wolframite-type NiMoO4 [P2/c] by mTASK => largest local magnetic moment (spin contribution) 1.740 Bohr magnetons [experimental value: NiMoO4 (C2/m): ordered moment 1.45 μB (for Ni, 1.5 K, neutron powder diffraction)]
Na3CrF6 [P-31c] by r²SCAN => largest local magnetic moment (spin contribution) 2.395 Bohr magnetons
BaMoPO6 [P312] by PBEsol => largest local magnetic moment (spin contribution) 0.482 Bohr magnetons
Ag₂ReCl₆ [Fm-3m, #225] by PBEsol => largest local magnetic moment (spin contribution) 2.233 Bohr magnetons
MoInF₆ [Fm-3m, #225] by r²SCAN => largest local magnetic moment (spin contribution) 2.602 Bohr magnetons
CuMnO₂ [P-1, #2] by HSE06 => largest local magnetic moment (spin contribution) 3.758 Bohr magnetons [experimental value: ordered moment 3.03 μB (triclinic low-temperature crednerite (C-1 setting), for Mn, 4 K, neutron powder diffraction)]
Fe₂Pt₃Pd₂ [C2/m, #12], parallel spins by r²SCAN => largest local magnetic moment (spin contribution) 3.361 Bohr magnetons
RbFeO₆I [P312, #149], at p = 5 GPa by PBEsol+U => largest local magnetic moment (spin contribution) 3.502 Bohr magnetons
CoPt₂Pd [P4/mmm, #123], up-down-up-down spin configuration by LDA => largest local magnetic moment (spin contribution) 1.499 Bohr magnetons
Na₂LiTiCl₆ [P-3m1, #164] by PBEsol+SOC => largest local magnetic moment (spin contribution) 0.852 Bohr magnetons, largest orbital moment magnitude on any atom 0.046 Bohr magnetons
Mn₄HgS₄Te [Cm, #8], with the lattice vectors of Cd₄HgS₄Te by PBEsol => largest local magnetic moment (spin contribution) 4.403 Bohr magnetons
KMnBiCl₆ [P312, #149], ferromagnetic (10-10) planes stacked antiferromagnetically by HSE06 => largest local magnetic moment (spin contribution) 4.577 Bohr magnetons
LaCo₂Ga [P6₃/mmc, #194] by PBEsol+SOC => largest local magnetic moment (spin contribution) 0.731 Bohr magnetons, largest orbital moment magnitude on any atom 0.040 Bohr magnetons
CuZn₂P₂O₈ [P-1, #2], biaxially strained by -3.6% in the (100) plane by PBEsol => largest local magnetic moment (spin contribution) 0.618 Bohr magnetons, E(ε) − E(0) 15.06 meV/atom, average in-plane stress (tensile positive) -5.907 GPa
V₂MoO₆ [P-31m, #162], ε_biax = +3.6% in the (0001) plane, all other strains zero by HSE06 => largest local magnetic moment (spin contribution) 1.706 Bohr magnetons
Rb2AgRuF6 [Fm-3m], on the lattice of Rb2KRuF6 by HSE06 => largest local magnetic moment (spin contribution) 0.876 Bohr magnetons
Cr₃Pd [Pm-3n, #223], with the lattice vectors of V₃Pd by LDA => largest local magnetic moment (spin contribution) 0.000 Bohr magnetons
murdochite-type Mg₆MnO₈, -1% uniaxial deformation along [001] by LDA => largest local magnetic moment (spin contribution) 2.651 Bohr magnetons
Sr2UCu2S5 [C2/m], +1% uniaxial strain along [001] by HISS => largest local magnetic moment (spin contribution) 1.879 Bohr magnetons
CdMnSSe [Pmm2, #25] by HSE06 => largest local magnetic moment (spin contribution) 4.502 Bohr magnetons
NpCuSe2 [P21/c] by HSE06 => largest local magnetic moment (spin contribution) 3.696 Bohr magnetons
Nb₃VO₆ [P6₃22, #182] by HSE06 => largest local magnetic moment (spin contribution) 1.970 Bohr magnetons
C₆H₈Cl₆Cu₂N₄ [P-1, #2], biaxially strained by -2.4% in the (001) plane by SOGGA11 (remark: not the ground state) => largest local magnetic moment (spin contribution) 0.537 Bohr magnetons
C₃₂H₂₂CuN₈O₄S₄ [P1, #1], at p = 2 GPa by rVV10 => largest local magnetic moment (spin contribution) 0.330 Bohr magnetons